Computed values

compound & space group & system & functional & calculated E_g [eV] & measured \\
\hline
Lu2AlGaO6 & R3, No. 146 & - & PBE & 4.47 & - \\
Pb2SeTe (11-20) surface & R-3m, No. 166 & 9.0 Å film & HSE06@PBE & 1.50 & bulk PbSe0.5Te0.5 (alloy, Fm-3m): band gap = 0.3 eV (300 K, optical gap) \\
K2LiP & Cmcm, No. 63 & - & PBE & 0.92 & - \\
KAgO & I4/mmm, No. 139 & - & HSE06 & 2.97 & - \\